Calculated properties

Task: estimate the PBE+D3(BJ)-ATM result for cristobalite-type BPO4 (I-4).
Answer: lowest optical phonon at the zone centre (negative if imaginary) 231.0 cm⁻¹

Task: estimate the TPSS result for GePdTi (P4/nmm) (keeping the MoPdGe lattice).
Answer: density of states within about 0.2 eV of the Fermi level 0.802 states/eV per atom

Task: estimate the GGA-PBEsol result for calcium bromide chloride (CaBrCl) (P2/m) ((001)-plane biaxial strain: +2.4%, cell clamped out of plane).
Answer: lowest optical phonon at the zone centre (negative if imaginary) 21.64 cm⁻¹, mean electronic relative permittivity 2.992 and long-wavelength refractive index (mean over directions) 1.730

Task: estimate the GGA-PBEsol result for ordered Ga₀.₅Al₀.₅Bi (P3m1) (uniaxial [0001] strain of -0.8%) (remark: without LO-TO splitting).
Answer: highest zone-center phonon 285 cm-1

Task: estimate the Stillinger-Weber (force field) result for CdZn3S2Se2 (Cmm2) (+0.8% biaxial strain in the (100) plane).
Answer: volume 22.8 Å³/atom

Q: What does HSEsol give for O₆PbSrTi₂ (Pmm2) (sheared by +3% between the [001] and [100] axes)?
A: The calculated band gap is 3.39 eV.
In the lab, Pb0.5Sr0.5TiO3 (alloy) shows an optical gap of 3.55 eV (film).

Task: estimate the SevenNet-0 (machine-learned potential) result for h-tungsten trioxide (P6/mmm) ((10-10) biaxial strain, ε = -3%).
Answer: energy relative to the unstrained cell 41.95 meV/atom and mean in-plane stress, positive in tension -15.19 GPa

Task: estimate the GGA-PBE result for Ga₂In₂NSb₃ (R3m).
Answer: density 5.426 g/cm³, mean distance to the nearest neighbour 2.520 Å, lattice constant a 4.304 Å, lattice constant c 42.83 Å and mean distance from the N site to its 4 nearest neighbours 2.372 Å

Task: estimate the GGA-PBEsol result for hcp Ru (P63/mmc).
Answer: density of states within about 0.2 eV of the Fermi level 0.765 states/eV per atom and mean Fermi velocity 7.001 10⁵ m/s

Task: estimate the B3PW91 result for ordered Hg₀.₅Zn₀.₅Te (P3m1).
Answer: calculated band gap 1.00 eV

Task: estimate the PET-OMAD-S (machine-learned potential) result for TaTi3Si4 (Pmmm) (remark: without LO-TO splitting).
Answer: highest zone-center phonon 394 cm-1

Task: estimate the r²SCAN result for MnO₄TiTl (Pnma).
Answer: calculated gap between filled and empty bands at the mesh's k-points, which can be wider than the band gap (0 if under 0.1 eV) 1.46 eV

Task: estimate the GGA-PBEsol result for Al₂B₃InN₆ (P3m1).
Answer: electron effective mass 0.88 m_e

Q: What does GGA-PBEsol give for WRe2 (Fmmm)?
A: The formation energy is 0.20 eV/atom.

Task: estimate the GGA-PBEsol result for BiTe₄V (P2/m) ((001) biaxial strain, ε = -3.6%).
Answer: magnetic moment 0.14 μB/atom

Q: What does MACE-MPA-0 (machine-learned potential) give for infinite-layer CaCuO₂?
A: The bulk modulus is 126 GPa.
Experimentally, it has a bulk modulus of 96 GPa.

Task: estimate the DFT-LDA result for CuAu-ordered InGaP2 (P-4m2).
Answer: shear modulus (Hill average) 42.42 GPa, Young's modulus (Hill average) 108.0 GPa, elastic constant C11 143.4 GPa, elastic constant C12 32.69 GPa and elastic constant C13 60.25 GPa

Task: estimate the GGA-PBEsol result for AgAuCu (I4mm) (remark: doubtful).
Answer: mean Fermi velocity 10.45 10⁵ m/s

Q: What does GGA-PBE give for titanium dioxide (TiO₂) (P3₁21) (uniaxial [11-20] strain of +0.5%)?
A: The volume is 20.1 Å³/atom.
When unstrained TiO2 (P42/mnm) is measured, the volume is 10.41 Å³/atom (diffraction).

Q: What does GGA-PBEsol give for Ni3Sn4 (C2/m)?
A: The volume is 17.5 Å³/atom.
When it is measured, the volume is 17.86 Å³/atom (diffraction).

Q: What does PBE0@PBE give for GeSiO4 (F-43m)?
A: The calculated band gap is 6.98 eV.

Q: What does GLLB-SC give for ordered Sn₀.₅Si₀.₅O₂ (P-42₁m)?
A: The hole mass (harmonic mean over directions) is 1.942 m_e.

Q: What does SCAN give for CoGe2 (P-3m1)?
A: The magnetic moment is 0.30 μB/atom.

Q: What does GGA-PBEsol give for a freestanding sheet of ordered Hf₀.₈Ti₀.₂Se₂?
A: The electron affinity is 5.26 eV.